Simulation summary

Compound & Space group & Case & experimental value & Theory & Remark & Result \\
\hline
OSZn2(110) surface & P4/mmm, tetragonal & 4.7 Å thick layer & - & revPBE & - & calculated smallest direct gap 1.974 eV \\
Bh-ordered CoPt & - & - & CoPt (P4/mmm): formation enthalpy -26.8 kJ/mol (ordered) & DFT (r2SCAN) & - & formation energy -0.06 eV per atom \\
Ga2AsN & Cm & (010) surface, 16.0 Å film & - & DFT (PBEsol) & - & ionization energy 5.16 eV \\
In3NaP4Sr & P-43m, cubic & Pb at the Na position (PbNa), 1 in every 4 substituted & - & r2SCAN+rVV10+SOC & doubtful: it includes the strain energy of another functional's geometry & substitution energy 3.03 eV \\
Cl2O2PbSn & Pc, monoclinic & sheet, layer count 2 & - & rev-vdW-DF2 & - & cleavage energy 0.17 J/m² \\
Al4N5Y & C2/m, monoclinic & Cd at the Al position (CdAl) (6-fold site), 1 in every 24 substituted & - & DFT (r2SCAN) & - & lattice constant a 9.873 Å; lattice constant b 2.985 Å; lattice constant c 7.602 Å; mean distance from the doped site to its 6 nearest neighbours 2.288 Å; change in volume per atom 1.383 % \\
ordered In0.5Ga0.5S & P-3m1, trigonal & - & - & PET-OMAD-S+D3(BJ) (machine-learned potential) & - & volume 22.4 Å³ per atom \\
Mg2O3Zn(11-20) surface & P-3m1, trigonal & 6.0 Å thick layer & - & rigid-ion Morse (force field) & - & surface energy 1.97 J/m² \\
CoTe & P63/mmc & - & a = 3.89, c = 5.36 Å (NiAs type), density 8.77 g/cm³ (B8) & DFT (PBE) & - & lattice constant a 3.933 Å; lattice constant c 5.313 Å; density 8.702 g/cm³; mean distance to the nearest neighbour 2.631 Å; shortest distance between two atoms 2.631 Å \\
F2Fe2O8STe & C2, monoclinic & neutral O-site vacancy (VO) (site 3 of 4), 28 atoms per supercell, pure elements as reference & - & DFT (r2SCAN) & doubtful: it includes the strain energy of another functional's geometry & formation energy 2.74 eV \\
SrFePdGe2 & I-4m2 & - & - & DFT (PBEsol) & - & formation energy -0.50 eV per atom \\
Hf2CN & P4/mmm & (110) surface, 4.5 Å film & - & DFT (PBEsol) & - & mean distance to the nearest neighbour 2.208 Å; distance between the film's outermost nuclei 2.374 Å; shortest distance between two atoms 2.170 Å \\
Al10NbW & P312, trigonal & Zr at the Nb position (ZrNb), 1 in every 4 substituted & - & DFT (r2SCAN) & doubtful: it includes the strain energy of another functional's geometry & substitution energy 0.60 eV \\
HfO2 & P-3m1 & sheet, 3 layers & HfO2 (phase not stated): electron affinity 2.7 eV & DFT (LDA) & - & electron affinity 3.55 eV \\
NbO4V(110) surface & I41md, tetragonal & 9.4 Å thick layer & - & r2SCAN+rVV10 & - & largest spin moment on one atom 1.462 μB \\
MgZn2O3 & P3m1 & - & MgZn2O3 (alloy, P63mc): band gap 3.99 eV (film, optical transmission) & HSE06@PBE & - & calculated smallest direct gap 3.159 eV \\
Rh2S3 & - & (0001) film, about 8 Å thick & - & HSE06@PBE & - & calculated smallest direct gap 0.958 eV \\
ordered CsBr0.5Cl0.5 & P4/mmm, tetragonal & - & - & DFT (r2SCAN) & - & mean electronic relative permittivity 2.779; long-wavelength refractive index (mean over directions) 1.667; birefringence (extraordinary less ordinary index) 0.002 \\
O3Rh2(0001) surface & R-3c, rhombohedral & 7.0 Å thick layer & - & DFT (PBE) & - & surface energy 1.19 J/m² \\
HfVH4 & R-3m & neutral V vacancy, 24-atom cell & - & DFT (PBE) & - & density of states within about 0.4 eV of the Fermi level 0.417 states/eV per atom; spin polarisation near the Fermi level 11.29 %; net spin moment of the cell 1.413 μB; largest spin moment on one atom 0.479 μB \\
Ba4O12SnTi3 & R3m, rhombohedral & - & - & DFT (PBE) & - & formation energy -2.87 eV per atom \\
β-InSe & - & Bi at the Se position (BiSe), 1 in every 16 substituted & - & DFT (LDA) & doubtful: it includes the strain energy of another functional's geometry & substitution energy 1.96 eV \\
body-centered cubic Na & - & - & Poisson's ratio 0.34 (bcc, 298 K, annealed) & DFT (PBEsol) & - & Poisson's ratio (Hill average) 0.335 \\
Al8Pd4Th & C2/m, monoclinic & neutral Al-site vacancy (VAl) (10-fold site), 26-atom simulation cell & - & DFT (r2SCAN) & - & mean outward shift of the defect site's first shell of neighbours -0.043 Å; largest shift of a host atom 0.125 Å \\
Hf3SSe5 & R3, rhombohedral & sheet, layer count 2 & - & HSE06@PBE & - & ionization energy 6.09 eV \\
SiC & Cm & B substituting for C (next to 2 C and 2 Si), 1 in 15 & - & LAK & - & density of states within about 0.4 eV of the Fermi level 0.042 states/eV per atom \\
3R-MoS2 & R3m, rhombohedral & sheet, layer count 2 & MoS2 (P63/mmc): electron affinity 4 eV & HSE06@PBE & doubtful & electron affinity 3.85 eV \\
AlAs & - & (11-20) film, about 9 Å thick, with P for the outermost As & - & DFT (PBEsol) & - & calculated band gap 0.00 eV \\
SnCSi6 & Pm & - & - & DFT (PBEsol) & - & volume 18.4 Å³ per atom \\
AgZr2(001) surface & I4/mmm, tetragonal & 11.9 Å thick layer & - & DFT (PBEsol) & - & work function 3.85 eV \\
Al3Ir & P63/mmc, hexagonal & - & - & DFT (LDA) & - & volume 15.0 Å³ per atom \\
Cu2O & Pn-3m & (111) surface, 12.2 Å film & - & DFT (r2SCAN) & - & surface energy 0.98 J/m² \\